1. HfSi3C4 (P3m1, no. 156): GGA-PBEsol atomic volume 11.7 Å3/atom
2. ordered SnTe0.5S0.5 (P4/mmm, no. 123): GGA-PBE atomic volume 29.3 Å3/atom
3. TiVC2 (Pmmm, no. 47): r²SCAN atomic volume 10.0 Å3/atom
4. Mg2AgZn (Fm-3m, no. 225), under 8 GPa: GGA-PBEsol atomic volume 15.8 Å3/atom
5. NdPd2As2 (I4/mmm, no. 139): GGA-PBE atomic volume 19.6 Å3/atom
6. MoRh3 (Pm-3m): r²SCAN atomic volume 14.0 Å3/atom; vs observed: MoRh3 (P63/mmc): volume 14.02 Å³/atom (diffraction)
7. BiSbS3 (R3m, no. 160): r²SCAN atomic volume 24.5 Å3/atom
8. ZrSi3O8 (C2/m, no. 12): revTPSS atomic volume 9.0 Å3/atom
9. TlAlO2 (Fd-3m, no. 227): GGA-PBEsol atomic volume 16.0 Å3/atom; vs observed: TlAlO2 (R-3m): volume 14.90 Å³/atom (diffraction)
10. Na2TaNbO6 (P4/mmm, no. 123), under 12 GPa: r²SCAN atomic volume 11.7 Å3/atom
11. TiSiC2 (R3m): MACE-MPA-0 (machine-learned potential) atomic volume 11.8 Å3/atom
12. litharge (plumbous oxide): DFT-LDA atomic volume 18.8 Å3/atom; vs observed: volume 19.83 Å³/atom (295 K, diffraction)
13. ordered GaAs0.6Sb0.4 (R3m, no. 160): PET-OMAD-S (machine-learned potential) atomic volume 25.0 Å3/atom
14. TaSi (Cmmm, no. 65): PW91 atomic volume 16.0 Å3/atom
15. MAX-phase Ti2AlN, -3% equibiaxial strain in (0001): PET-MAD-S 1.6 (machine-learned potential) atomic volume 12.6 Å3/atom
16. ordered Si0.125Ge0.875 (Cm, no. 8), under 2 GPa: PET-OMAD-S (machine-learned potential) atomic volume 21.8 Å3/atom